Crystal & Symmetry & System & Method & Remark & Result & expt. \\
\hline
AgAlSe2 & P-4m2, tetragonal & biaxial ε∥ = +0.75%, (001) plane & DFT-PBEsol & - & V/N 24.2 A^3/atom & unstrained AgAlSe2 (I-42d): volume = 23.83 Å³/atom (diffraction) \\
Mo4Se3 & R-3m, rhombohedral & constrained to the Bi4Se3 lattice & HISS & - & maximum spin magnetic moment on a single atom 2.799 μB & - \\
Ti3Zn2Al & P4/mmm & - & PET-OMat-S (machine-learned potential) & - & shear modulus (VRH average) 48.41 GPa; Hill-averaged Young's modulus 125.7 GPa; C11 137.6 GPa; C12 84.44 GPa; C13 88.04 GPa; C33 139.5 GPa & - \\
Li6Cl2I3Br & P1, triclinic & - & PET-OMAD-S (machine-learned potential) & - & K0 19 GPa & - \\
ZrTiSi & Fmmm, orthorhombic & - & PET-OMat-S (machine-learned potential) & - & shear modulus (VRH average) 87.32 GPa; Hill-averaged Young's modulus 212.8 GPa; Poisson's ratio (Voigt–Reuss–Hill average) 0.218; isotropic aggregate VP 6.778 km s⁻¹; transverse acoustic velocity vT in polycrystalline form 4.069 km s⁻¹; Debye characteristic temperature from elastic data 515.7 K & - \\
CsYIn2I4Br2 & P1 & - & DFT (LDA) & - & V/N 41.1 A^3/atom & - \\
ordered Sc0.25Ga0.5Al0.25N & Cmmm, orthorhombic & biaxial ε∥ = +3%, (010) plane & PET-MAD-S 1.6 (machine-learned potential) & - & minimum optical phonon frequency ω_min at the Γ point (imaginary modes negative) 102.5 1/cm & - \\
CsNaMg2As2 & P4mm & - & DFT-PBEsol & - & V/N 28.3 A^3/atom & - \\
BeZn3SeTeS2 & Pmm2, orthorhombic & - & DFT-PBEsol & - & shear modulus (VRH average) 33.60 GPa; Hill-averaged Young's modulus 86.59 GPa; largest normal-mode wavenumber at the simulation cell's Brillouin-zone center 507.3 1/cm; mixing energy relative to BeZn3SeTe3 and BeZn3SeS3 in the Pmm2 structure 34.65 meV per atom; Poisson's ratio (Voigt–Reuss–Hill average) 0.288; isotropic aggregate VP 4.842 km s⁻¹ & - \\
Zn2GaNO2 & Cmc21, orthorhombic & - & DFT-HSE06 & - & computed minimum direct band gap 2.641 eV & - \\
Zr2GaP & Cmcm, orthorhombic & - & DFT-r2SCAN & without LO-TO splitting & top zone-centre optical mode 399 1/cm & - \\
BeNa2SiSe4 & I-4, tetragonal & - & DFT-PBEsol & - & harmonic mean of the directional hole effective masses 0.484 mₑ; C11 75.32 GPa; C12 25.80 GPa; C13 28.56 GPa; C33 30.76 GPa; C44 21.02 GPa & - \\
RuPt2 & Cmcm, orthorhombic & - & r²SCAN-L & - & V/N 15.1 A^3/atom & - \\
Fr2WOCl5 & I4mm, tetragonal & - & DFT-r2SCAN & doubtful: two programs disagree under PBEsol & distance from tungsten to the closest atom in its first coordination shell 1.703 angstrom; longest W–neighbour distance in the first coordination sphere 1.703 angstrom & - \\
PtSi & C2/m, monoclinic & - & DFT-r2SCAN & - & lattice parameter a 6.732 angstrom; b-axis lattice constant 3.873 angstrom; unit-cell edge length c 5.450 angstrom; mass per unit volume 11.45 g/cc; average nearest-neighbor distance ⟨dNN⟩ 2.378 angstrom; ∠(a, c) of the conventional cell 114.3 deg & PtSi (MnP type, Pnma): density = 12.394 g/cm³ (X-ray density) \\
VFeCoIn & F-43m, cubic & - & DFT-r2SCAN & not the ground state; doubtful & computed band gap 0.00 eV & - \\
Sr2CdBi2 & Cmc21, orthorhombic & - & DFT-HSE06 & - & computed band gap 0.45 eV & - \\
HfV2N & P4/nmm, tetragonal & - & vdW-DF-cx & - & DOS within ~0.2 eV of EF 0.837 states/eV per atom & - \\
CSi3 & P2/m, monoclinic & - & PET-OMat-S (machine-learned potential) & - & V/N 13.8 A^3/atom & - \\
ordered ZnS0.4Se0.4Te0.2 & R3m, rhombohedral & (10-10) biaxial strain, ε∥ = +3%, ε⊥ = 0 & MACE-MPA-0 (machine-learned potential) & - & E_strained − E_unstrained 16.05 meV per atom; mean in-plane stress (negative in compression) 3.413 GPa & - \\
Cu2GeTe3 & Imm2 & -1% biaxial strain in the (010) plane & DFT-PBEsol & - & minimum optical phonon frequency ω_min at the Γ point (imaginary modes negative) 44.51 1/cm & - \\
Sn2HfSiO6 & R3 & - & rVV10 & - & formation energy -2.40 eV/atom & - \\
Cs2AuAs & Cmcm, orthorhombic & at 8 gigapascals & DFT-PBEsol & - & V/N 27.5 A^3/atom & - \\
cubic BN & - & uniaxial [111] strain of +2.4% & DFT (LDA) & - & V/N 5.9 A^3/atom & unstrained BN (F-43m): volume = 5.91 Å³/atom (diffraction) \\